monoclinic Au1 I1 Te1 [P21/c] | LAK | formation energy -0.18 eV atom⁻¹
AuCu3-type TmPt3 | BLYP | formation energy -1.12 eV atom⁻¹ [measured: formation enthalpy = -364 kJ/mol (give or take 0.022, by direct synthesis calorimetry)]
antifluorite dilithium telluride | MACE-MPA-0 (a learned potential that was trained on PBE), at its own relaxed structure and not DFT's | formation energy -1.05 eV atom⁻¹ [measured: formation enthalpy = -85 kcal/mol (298 K)]
Rb2ZrF6 [P-3m1] | PBE+D3 | formation energy -3.44 eV atom⁻¹
orthorhombic As1 Cu1 Pb1 S3 [Pmn21] | SCAN | formation energy -0.37 eV atom⁻¹
PbSiO3 [P2/c] | rev-vdW-DF2 | formation energy -2.27 eV atom⁻¹ [measured: formation enthalpy = -1145 kJ/mol (298.15 K, critical evaluation of thermochemical measurements)]
K3B6O10Br [R3m] | r2SCAN | formation energy -2.53 eV atom⁻¹
YInO3 [P63cm] | r2SCAN0 | formation energy -2.89 eV atom⁻¹